Simulation summary

1. Hf4Si3GeS4 (space group I-42m): r²SCAN+rVV10 E$_{form}$ -1.33 eV atom⁻¹
2. AlCuBa$_2$ (space group R3m, #160): r²SCAN E$_{form}$ -0.12 eV atom⁻¹
3. Al$_3$Ru$_2$ (space group I4/mmm, #139), uniaxial strain ∥ [100]: +1%: PBEsol+DMFT theoretical band gap 0.00 eV
4. AlIn$_2$PAs$_2$ (space group Cm, #8): PBEsol atomic volume 25.3 Å^3/atom
5. CuC2N2S2 (space group P-1): rVV10 (remark: not the ground state; without LO-TO splitting) highest Γ-point phonon frequency 2091 cm-1
6. MoKCs$_2$Br$_6$ (space group Fm$\bar{3}$m, #225): PBEsol+SOC highest spin moment of any atom 2.405 μ_B, largest absolute orbital contribution to an atom's magnetic moment 0.024 μ_B
7. Au$_2$BaSiSe$_4$ (space group I222, #23): r²SCAN directionally averaged hole effective mass (harmonic mean) 0.466 m_e
8. TaNbWMo (space group P4mm): r²SCAN DOS near E$_F$ (about ±0.2 eV) 0.640 states/eV per atom, mean carrier speed at the Fermi energy 6.927 10⁵ m/s, intraband plasma frequency ω$_p$ (isotropic average) 7.802 eV, ab-plane unscreened plasma frequency 7.849 eV, bare c-axis plasma frequency ω$_p$,c 7.708 eV, bulk resistivity × MFP, directional mean 7.218 10⁻¹⁶ Ω m²
9. TiSe2 (space group Fd-3m): GFN1-xTB (tight binding) (remark: without LO-TO splitting) highest Γ-point phonon frequency 249 cm-1
10. ordered Mg$_{0.5}$Hg$_{0.5}$GeAs$_{1.5}$P$_{0.5}$ (space group P1, #1): PBEsol Debye temperature from elastic constants 262.3 K
11. SnRh$_3$ (space group Pm$\bar{3}$m, #221), at the lattice parameters of Ni$_3$Sn: PBEsol λ$_{ep}$ 0.277, electronic mean free path at T = 300 K 8.582 nm
12. In4GaAlN6 (space group P3m1): GFN1-xTB (tight binding) (remark: without LO-TO splitting) highest Γ-point phonon frequency 514 cm-1
13. triclinic CaGe$_2$O$_5$, (100) in-plane biaxial strain of -2%: r²SCAN mean in-plane stress (negative in compression) -6.382 GPa
14. N$_2$S$_3$O (space group Cc, #9), under 8 GPa: HSE06+D3(BJ) theoretical lowest direct band-gap energy E$_{dir}$ 2.943 eV
15. kesterite copper zinc germanium sulfide, (110) in-plane biaxial strain of -3%: MACE-MPA-0+D3(BJ) (machine-learned potential) atomic volume 17.8 Å^3/atom
16. Pd3PtGe (space group Pm): PBEsol theoretical band gap 0.00 eV
17. Sc$_2$O (space group I4$_1$/amd, #141): r²SCAN-L theoretical band gap 0.00 eV
18. Zn$_2$Au$_2$La (space group I4/mmm, #139), +1.5% axial strain along [001] at fixed cross-section: r²SCAN (remark: without LO-TO splitting) highest Γ-point phonon frequency 156 cm-1
19. ordered Ga$_{0.25}$Al$_{0.75}$P$_{0.5}$Sb$_{0.5}$ (space group P$\bar{4}$m2, #115): HSE06 theoretical band gap 1.39 eV
20. Zn$_6$Cu$_2$Ag$_2$LuLa (space group Imm2, #44): r²SCAN average distance d$_{avg}$ from Lu to the 18 nearest atoms 3.259 Å
21. SnSrF$_6$ (space group Fm$\bar{3}$m, #225): HSE06 theoretical lowest direct band-gap energy E$_{dir}$ 8.089 eV
22. Mo$_2$SnS$_5$Se (space group Cm, #8), (001) in-plane biaxial strain of -2%: rVV10 mean in-plane stress (negative in compression) -2.062 GPa
23. SnIn$_2$Se (space group I$\bar{4}$2d, #122): M06-SX theoretical lowest direct band-gap energy E$_{dir}$ 0.211 eV
24. TiSi3C4 (space group Pmm2), +1% biaxial strain in the (001) plane: HSE06 theoretical band gap 2.23 eV
25. YGdO$_2$F$_2$ (space group C2/m, #12): r²SCAN isotropic shear modulus μ (Hill approximation) 66.89 GPa, VRH Young's modulus 173.7 GPa, highest Γ-point phonon frequency of the simulation cell 560.7 cm-1, highest spin moment of any atom 6.922 μ_B, ΔE$_{mix}$ vs. R$\bar{3}$m GdOF and R$\bar{3}$m YOF 1.861 meV atom⁻¹, Poisson's ratio from the Hill-averaged bulk and shear moduli 0.298
26. Bi1 Cu2 O6 Y1 (space group R3, rhombohedral): r²SCAN+rVV10 (remark: doubtful) net spin moment 0.00 μB/atom
27. ordered GeS$_{1.5}$Se$_{0.25}$Te$_{0.25}$ (space group R3m, #160): PET-OMat-S (machine-learned potential) atomic volume 21.6 Å^3/atom
28. Hf$_2$Ga$_2$O$_7$ (space group C2/m, #12): r²SCAN average electron effective mass 0.43 m_e
29. Pd$_3$AgCa$_8$ (space group P422, #89): r²SCAN atomic volume 28.4 Å^3/atom
30. HgPd$_5$ (space group C2/m, #12): MACE-MPA-0 (machine-learned potential) atomic volume 16.3 Å^3/atom
31. ordered AlP$_{0.5}$As$_{0.25}$Sb$_{0.25}$ (space group I$\bar{4}$, #82): PET-OMat-S (machine-learned potential) atomic volume 23.6 Å^3/atom
32. NaGaO$_2$ (sodium gallate) (space group R$\bar{3}$m, #166), (0001) in-plane biaxial strain of +3%: PET-OMat-S (machine-learned potential) atomic volume 11.2 Å^3/atom [measured: unstrained NaGaO2 (Pna21): volume = 13.12 Å³/atom (diffraction)]